When BaZrS3 (Pnma) is measured, a = 7.061, b = 9.977 Å (distorted perovskite, Pnma setting, powder XRD, on the paper's own axes). According to optB86b-vdW, perovskite BaZrS3 [Pnma] has a unit-cell parameter a of 7.102 Å, a lattice constant b of 9.974 Å and a unit cell dimension c of 6.981 Å.